Calculated properties

| crystal | space group | theory | remark | result | lab value |
|---|---|---|---|---|---|
| Co4Sc4Ge7 | I4/mmm | r2SCAN | - | largest local moment 0.77 Bohr magnetons; magnetic polarization J 0.00 T; absolute value of the spin polarization at E_F 0.00 %; E(lowest non-FM order) − E(FM) -10 meV per magnetic atom | - |
| Fe12Tb2P7 | Pm | r2SCAN | 4f moments left out; the magnetic order is undecided | largest local moment 2.82 Bohr magnetons; magnetic polarization J 0.18 T; absolute value of the spin polarization at E_F 15 %; E(lowest non-FM order) − E(FM) -36 meV per magnetic atom | - |
| L10-ordered GaMn | - | vdW-DF-cx | - | largest local moment 2.46 Bohr magnetons; magnetic polarization J 1.10 T; absolute value of the spin polarization at E_F 24 %; E(lowest non-FM order) − E(FM) 38 meV per magnetic atom | GaMn (L1_0, P4/mmm): saturation magnetisation 0.78 T |
| Fe2O5P | C2/c | r2SCAN+U | - | largest local moment 3.93 Bohr magnetons; magnetic polarization J 0.00 T; E(lowest non-FM order) − E(FM) -58 meV per magnetic atom | Fe2O5P (Pnma): ordered moment 4.22 μB (for Fe, the larger of two iron sites, at 12.1 K) |
| MoMgF6 | R-3 | r2SCAN+U | the magnetic order is undecided | largest local moment 1.13 Bohr magnetons; magnetic polarization J 0.22 T; E(lowest non-FM order) − E(FM) 0.0 meV per magnetic atom | - |
| MoK3O4 | Pmn21 | r2SCANh | the magnetic order is undecided | largest local moment 0.36 Bohr magnetons; magnetic polarization J 0.00 T; E(lowest non-FM order) − E(FM) 0.0 meV per magnetic atom | - |
| Rb2TcBr6 | Fm-3m | r2SCAN+rVV10 | - | largest local moment 2.20 Bohr magnetons; magnetic polarization J 0.00 T; E(lowest non-FM order) − E(FM) -13 meV per magnetic atom | - |
| La6N5 | C2/m | r2SCAN | - | largest local moment 0.03 Bohr magnetons; magnetic polarization J 0.06 T; absolute value of the spin polarization at E_F 2 % | - |
| NaBi2FeO6 | P21 | r2SCAN+U | - | largest local moment 3.89 Bohr magnetons; magnetic polarization J 0.00 T; E(lowest non-FM order) − E(FM) -42 meV per magnetic atom | - |
| hexagonal Mn5Si3 | P63/mcm | r2SCAN | - | largest local moment 3.26 Bohr magnetons; magnetic polarization J 1.62 T; absolute value of the spin polarization at E_F 8 %; E(lowest non-FM order) − E(FM) 89 meV per magnetic atom | ordered moment 2.3 μB (for Mn, the largest of the sites' moments) |
| Hg2La | P6/mmm | r2SCAN+D4 | - | largest local moment 0.13 Bohr magnetons; magnetic polarization J 0.04 T; absolute value of the spin polarization at E_F 25 %; E(lowest non-FM order) − E(FM) 8 meV per magnetic atom | - |
| CuGd4LiO8 | Cmmm | r2SCAN | - | largest local moment 6.85 Bohr magnetons; magnetic polarization J 0.00 T; E(lowest non-FM order) − E(FM) -5 meV per magnetic atom | - |